[HSE06 hybrid DFT] CaCu4Sb2 [No. 136]: computed bandgap energy = 0.00 eV
[r2SCAN meta-GGA] SrCaLa2Ag2Te6 [No. 6]: heat of formation = -1.47 eV/atom
[r2SCAN meta-GGA] Cd3ZnS4 [No. 166], P = 12 GPa: lattice parameter a = 3.647 angstrom, unit-cell parameter c = 36.07 angstrom, ρ = 6.366 g/cm^3, average nearest-neighbour interatomic distance = 2.568 angstrom, minimum distance from Zn to its nearest neighbors = 2.488 angstrom, maximum distance from Zn to its first-shell neighbors = 2.488 angstrom
[HSE06 hybrid DFT] Fe7Ni [No. 47], under biaxial strain of -1.5% in the (001) plane: cell volume per atom = 12.1 A^3/atom
[HSE06 hybrid DFT] MoRu2Zn [No. 225]: computed bandgap energy = 0.00 eV
[r2SCAN+D3(BJ)] C10H10O4Te2 [No. 2], P = 0.5 GPa: harmonic average of the effective mass of holes over crystal directions = 1.090 mₑ
[HSE06+D3(BJ)] C4H12AuN2O6 [C2/c]: computed bandgap energy = 0.00 eV
[DSH] Cs2HfI3Cl3 [No. 42]: computed minimum vertical band gap = 4.783 eV
[HSE06@PBE] AlInN2 [No. 156]: computed minimum vertical band gap = 2.049 eV [expt.: Al0.5In0.5N (alloy, wurtzite, P63mc): optical gap 2.56 eV (film, sputtered on sapphire, degenerate n-type 10^20-10^21 cm-3, Burstein-Moss shifted)]
[PBEsol0] orthorhombic GeSe, under biaxial strain of +3% in the (001) plane: computed bandgap energy = 1.92 eV [expt.: unstrained GeSe (orthorhombic, Pnma): band gap 1.16 eV]
[DFT (PBEsol)] Fe2Rh3Ge [P-3m1]: cell volume per atom = 13.2 A^3/atom
[r2SCAN meta-GGA] LiNaTa2Se6 [No. 38]: harmonic average of the effective mass of holes over crystal directions = 0.849 mₑ
[vdW-DF2] NbPt2 [No. 71]: cell volume per atom = 17.5 A^3/atom [expt.: volume 15.60 Å³/atom (diffraction)]
[DFT (PBEsol)] Ru2NiAl [No. 123]: computed bandgap energy = 0.00 eV
[HSE06 hybrid DFT] Cd6HfO8 [Fm-3m], at 2 GPa: computed minimum vertical band gap = 1.585 eV
[r2SCAN meta-GGA] Ag2CdSnSe2Te2 [No. 40]: density of states N(E) averaged over approximately EF ± 0.4 eV = 0.340 states/eV per atom, energy relative to the Fmm2 ordering = 73.73 meV/atom
[DFT (PBEsol)] CaAu4P2 [No. 166]: cell volume per atom = 18.3 A^3/atom
[DFT (PBEsol)] RbLaAs [Imm2]: density of states N(E) averaged over approximately EF ± 0.2 eV = 0.728 states/eV per atom
[r2SCAN meta-GGA] Mg3IrO6 [No. 148], under biaxial strain of -1% in the (0001) plane: lattice strain Δd/d0 of the (0001) planes = 1.049 %
[rVV10] C12H10Cl2HgN2O4 [No. 2], P = 1 GPa: effective mass of electrons = 3.69 mₑ
[SCAN] IrPt3Cu2Al3 [Pmm2]: computed bandgap energy = 0.00 eV
[PBEsol+DMFT] TiSe2 [No. 160]: largest paramagnetic-state d-shell local moment at long times = 0.073 μ_B, largest instantaneous d-shell moment m_inst = 1.471 μ_B, quasiparticle mass renormalization = 1.090
[BLYP] SnO2 [No. 227], uniaxially strained by -1.2% along [110]: strain energy Es = 0.889 meV/atom, applied uniaxial stress (σ > 0 for tension) = -1.487 GPa
[AM05] Cr5B3 [No. 140]: density of states N(E) averaged over approximately EF ± 0.4 eV = 0.823 states/eV per atom
[DFT (PBEsol)] Ti5WMn4 [No. 123]: heat of formation = -0.20 eV/atom
[r2SCAN meta-GGA] In4AlP4As [No. 160], under biaxial strain of -1% in the (11-20) plane: cell volume per atom = 24.8 A^3/atom
[HSE06 hybrid DFT] Ti8Si2C3N [No. 8]: cell volume per atom = 12.3 A^3/atom
[PET-OMat-S (machine-learned potential)] Fe3CoN4 [No. 215], under biaxial strain of +1.5% in the (001) plane: cell volume per atom = 9.5 A^3/atom
[BLYP] TaNbCN [P-1]: density of states N(E) averaged over approximately EF ± 0.4 eV = 0.306 states/eV per atom
[AM05] Ta2WMoN4 [No. 156]: density of states N(E) averaged over approximately EF ± 0.2 eV = 0.307 states/eV per atom
[HSE06 hybrid DFT] Zr2Pt6B [No. 225] (remark: without LO-TO splitting): highest phonon wavenumber at q = 0 (without LO–TO splitting) = 498 cm-1
[rVV10] C20H10N2 [No. 2], P = 2 GPa: cell volume per atom = 9.0 A^3/atom [expt.: C20H10N2 (P-1) at ambient pressure: volume 10.24 Å³/atom (100 K, diffraction)]